DFT results

In₅AsSb₄ in R3m / DFT (r2SCAN) (remark: without LO-TO splitting) / highest-frequency Γ mode without LO–TO splitting 207 cm-1
HfTiCu in I4mm / WC / density of states N(E) averaged over approximately EF ± 0.2 eV 0.599 states/eV per atom / ⟨vF⟩ 3.316 10⁵ m/s
CuAgZnGeS4 in I-4 / DFT (PBEsol) / formation energy per atom -0.4 eV atom⁻¹
alpha-ZnP₂, -0.75% uniaxial strain along [001] / r2SCAN+D3(BJ) / calculated lowest direct bandgap 1.682 eV; vs experiment: unstrained ZnP2 (P43212): smallest direct gap = 2.46 eV (at an unstated temperature)
AlN in F4̄3m, +4.5% uniaxial strain along [001] / evGW@r2SCAN / calculated lowest direct bandgap 6.481 eV; vs experiment: AlN (F-43m): smallest direct gap = 5.93 eV (film, spectroscopic ellipsometry)
SnI₃ in C2/m / rVV10 / V/N 47 Å³/atom
CuNiRuTa in I4̄m2 / r2SCAN-L / V/N 14 Å³/atom
InAl3N4 in Amm2, -2.4% uniaxial strain along [100] / DFT (PBEsol) / calculated E_gap 1.8 eV
Ni₃Ta in Fmmm / DFT (LDA) / density of states N(E) averaged over approximately EF ± 0.4 eV 0.417 states/eV per atom
Ti₂Ge in I4/mcm / DFT (r2SCAN) / electron-phonon resistivity at 300 K 28 μΩ·cm
GaAlIn₂Te₄ in C2 / hybrid DFT (HSE06) / calculated E_gap 0.0 eV
MnIrV in P6₃/mmc / hybrid DFT (HSE06) / formation energy per atom 0.3 eV atom⁻¹
Al₄Pt₂MoW in Pmmm / DFT (r2SCAN) / calculated E_gap 0.0 eV
Sn₂BaF₆ in Immm / DFT (LDA) (remark: doubtful: it includes the strain energy of another functional's geometry) / formation energy per atom -3.0 eV atom⁻¹
InCuNi₂ in P4/mmm / DFT (r2SCAN) / V/N 13 Å³/atom
Sc₂GeTe in R3̄m / DFT (r2SCAN) (remark: doubtful) / electron-phonon resistivity at 300 K 26 μΩ·cm
TiSnHf₂O₈ in Cmm2 / DFT (r2SCAN) / V/N 12 Å³/atom
Zn3SSeTe in Cm / hybrid DFT (HSE06) / calculated E_gap 2.1 eV
Hf₂SnS₂Se₄ in C2 / r2SCAN+D3(BJ) / CBM effective mass 0.46 m0
costibite CoSbS in Pmn2₁ / MACE-MPA-0 (machine-learned potential) / formation energy per atom -0.4 eV atom⁻¹
CdMgSe₂ in R3m / DFT (r2SCAN) (remark: without LO-TO splitting) / highest-frequency Γ mode without LO–TO splitting 311 cm-1
MgTaNi2 in P4/mmm / OFR2 / V/N 15 Å³/atom
Al₂In₂PAs₃ in R3m / PET-OMat-S+D3(BJ) (machine-learned potential) / V/N 25 Å³/atom
SnCuPdZr in F4̄3m / DFT (r2SCAN) / V/N 17 Å³/atom
CdN₂F₂ in C2/m / SevenNet-0+D3(BJ) (machine-learned potential) / V/N 17 Å³/atom
Li3H2F in Immm / PET-MAD-S 1.6 (machine-learned potential) / formation energy per atom -1.4 eV atom⁻¹
CoNi₂Cs₂S₄ in Fmmm / r2SCAN0 / calculated E_gap 3.3 eV
Mg₄Na₂Cs₂As₃P in I4mm, at 8 GPa / hybrid DFT (HSE06) / calculated lowest direct bandgap 1.766 eV
CuLaO₂ in P6₃/mmc / PET-MAD-S 1.6+D3(BJ) (machine-learned potential) / V/N 18 Å³/atom; vs experiment: CuLaO2 (R-3m): volume = 18.10 Å³/atom (diffraction)
In₂Al₃As₅ in Imm2 / TM / CBM effective mass 0.10 m0
HgVBr₄ in C2/m / rVV10 (remark: not the ground state) / bulk modulus 24 GPa
PbCu₂STeSe in P2₁ / DFT (r2SCAN) (remark: doubtful: two programs disagree under PBEsol) / cell length c 7.163 angstrom / mean distance d_avg of the 4 nearest atoms from the Pb site 2.850 angstrom